DFT results

With PET-MAD-S 1.6 (machine-learned potential), we obtain for TaTiMo₂Si₄ (No. 6) (remark: without LO-TO splitting) a highest phonon wavenumber at q = 0 (without LO–TO splitting) of 464 1/cm.

Calculations on CuCN (No. 183) with HSE06+D3(BJ) (remark: doubtful: it includes the strain energy of another functional's geometry) yield an E_f of 0.44 eV per atom. When CuCN (phase not stated) is measured, the formation enthalpy is 96.2 kJ/mol, or 0.332 eV/atom (298 K).

Calculations on La₃Y₃Bi₃Te₂Se (No. 8) (external pressure of 4 GPa) with PBEsol yield a lowest ω_opt(Γ) (< 0 if imaginary) of 46.42 1/cm.

Calculations on HgZnTe₂ (No. 160) with PBEsol (remark: without LO-TO splitting) yield a highest phonon wavenumber at q = 0 (without LO–TO splitting) of 173 1/cm.

Calculations on MoB (No. 141) ((100)-plane biaxial strain: +1.6%) with r2SCAN (remark: without LO-TO splitting) yield a highest phonon wavenumber at q = 0 (without LO–TO splitting) of 680 1/cm.

Calculations on Pd4Se (P-421c) (+3.6% uniaxial strain along [001]) with LAK yield a near-Fermi-level density of states (DOS, window half-width ≈ 0.2 eV) of 0.467 states/eV per atom.

With SCAN+rVV10, we obtain for AgAlO2 (P63/mmc) a V/N of 10.9 A^3/atom. As measured, AgAlO2 (P63/mmc) has a volume of 11.09 Å³/atom (diffraction).

Calculations on YCoSi (No. 129) with PBEsol yield an aggregate shear-wave velocity VS of 3.065 km s⁻¹ and a θD from elastic constants of 396.2 K.

With WC, we obtain for Cu (uniaxial strain ∥ [110]: +2%) a near-Fermi-level density of states (DOS, window half-width ≈ 0.2 eV) of 0.301 states/eV per atom, a ⟨vF⟩ of 10.84 10⁵ m/s, a Drude ħω_p (rms average over x, y and z) of 9.005 eV and a direction-averaged ρλ of 6.601 10⁻¹⁶ Ω m². Experimentally, unstrained Cu (Fm-3m) has a plasma energy of 8.88 eV (Drude fit to measured dielectric function).

Calculations on CuAl₇ (No. 47) (constrained to the AgAl₇ lattice) with r2SCAN yield a bulk resistivity at room temperature of 5.3 uOhm cm.

Calculations on Zr₃Co (No. 63) (under +1.5% shear between [010] and [001]) with HSE06 yield a computed band gap of 0.00 eV.

Calculations on SrNi₂As₂ (No. 139) with r2SCAN yield a ρ_calc of 6.488 g/cm3, an average nearest-neighbor distance ⟨dNN⟩ of 2.532 Å, a lattice constant a of 4.088 Å, a length of lattice vector c of 10.87 Å and an average distance from the Ni site to its 4 nearest neighbors of 2.342 Å. Experimentally, it has a = 4.148, c = 10.231 Å (ThCr2Si2-type collapsed tetragonal, single crystal, 300 K, single-crystal XRD).

With SCAN+rVV10, we obtain for Al₄PAsSb₂ (No. 115) an E_f of -0.36 eV per atom.

Calculations on ZnSnBi2 (I-42d) with r2SCAN yield a V/N of 34.7 A^3/atom.

Calculations on Cs₂HgPbS₄ (No. 5) with HSE06 yield a computed direct gap Eg,dir of 2.087 eV.

With LDA, we obtain for CoPdNi₄ (No. 156) (uniaxial strain ∥ [112̄0]: +1.2%) a near-Fermi-level density of states (DOS, window half-width ≈ 0.2 eV) of 1.511 states/eV per atom, a degree of spin polarisation around EF of -73.96 % and a largest atomic spin magnetic moment of 1.675 Bohr magnetons.